First-principles data

Q: What does LDA (VWN) give for Nb2Pd (I4/mcm) (-0.8% biaxial strain in the (001) plane)?
A: The density of states within about 0.2 eV of the Fermi energy is 1.135 states/eV per atom.

Q: What does PBEsol give for LaAuSi (Pmmm, orthorhombic) (keeping the LaZnSi lattice)?
A: The density of states within about 0.2 eV of the Fermi energy is 0.530 states/eV per atom, the ħω_p (directional average) is 3.703 eV and the ρ0λ averaged over transport directions is 18.23 10⁻¹⁶ Ω m².

Task: estimate the rMS-RPBEl result for AuPd2Sn2Sb (R-3m, rhombohedral) (remark: doubtful).
Answer: density of states within about 0.2 eV of the Fermi energy 0.431 states/eV per atom

Task: estimate the PBEsol result for ordered In0.75Ga0.25As0.5Sb0.5 (C2/m, monoclinic).
Answer: density of states within about 0.2 eV of the Fermi energy 0.471 states/eV per atom, GH 22.15 GPa, E_Hill 59.52 GPa, Hill-averaged Poisson ratio 0.344, longitudinal acoustic velocity (polycrystalline average) 3.640 km/s and shear sound speed (polycrystalline) 1.776 km/s

Task: estimate the PBEsol result for NiAuIn (Imma, orthorhombic).
Answer: density of states within about 0.2 eV of the Fermi energy 0.476 states/eV per atom, GH 50.11 GPa, E_Hill 131.7 GPa, Hill-averaged Poisson ratio 0.315, longitudinal acoustic velocity (polycrystalline average) 4.028 km/s and shear sound speed (polycrystalline) 2.095 km/s

Q: What does SCAN give for TiPtAl5 (P4/mmm)?
A: The density of states within about 0.2 eV of the Fermi energy is 0.449 states/eV per atom.

Task: estimate the rVV10 result for ordered W0.8Mo0.2C (P-6m2, hexagonal).
Answer: density of states within about 0.2 eV of the Fermi energy 0.153 states/eV per atom

Q: What does PBEsol give for NiSiGe (Pmn2_1, orthorhombic) (keeping the PtSiGe lattice)?
A: The density of states within about 0.2 eV of the Fermi energy is 0.470 states/eV per atom.

In the lab, unstrained Co2FeSi (L2_1 full Heusler, Fm-3m) shows an ordered moment of 2.6 μB (for Fe, 300 K, XMCD at L2).
Q: What does r2SCAN+SOC give for Heusler Co2FeSi (uniaxially strained by -1.2% along [001])?
A: The density of states within about 0.2 eV of the Fermi energy is 0.214 states/eV per atom, the largest local magnetic moment (spin contribution) is 3.088 Bohr magnetons and the largest absolute orbital contribution to an atom's magnetic moment is 0.038 Bohr magnetons.

Q: What does MS-PBEl give for Ta2Li (P2_1/m, monoclinic) (under an applied pressure of 5 GPa)?
A: The density of states within about 0.2 eV of the Fermi energy is 0.920 states/eV per atom.

Task: estimate the r2SCAN+SOC result for epsilon-TaN (P-62m, hexagonal) (under an applied pressure of 8 GPa).
Answer: density of states within about 0.2 eV of the Fermi energy 0.084 states/eV per atom

Q: What does HSE06 give for Ta3NbW2Ag2 (Pmm2)?
A: The density of states within about 0.2 eV of the Fermi energy is 0.666 states/eV per atom.